Computed values

WRu4NiAl2 (#166)
functional: OFR2
remark: doubtful: it includes the strain energy of another functional's geometry
formation energy: -0.32 eV/atom

TiAl3-type Pd3In (I4/mmm)
functional: TPSS
density of states within about 0.2 eV of the Fermi level: 0.428 states/eV per atom
mean Fermi velocity: 6.114 10⁵ m/s

TiAg (#166)
functional: PET-OMat-S (machine-learned potential)
volume: 17.3 Å³/atom
experiment: TiAg (P4/mmm): volume = 17.17 Å³/atom (diffraction)

MgPSe3 (R-3)
functional: r²SCAN+D3(BJ)
hole mass (harmonic mean over directions): 0.853 m_e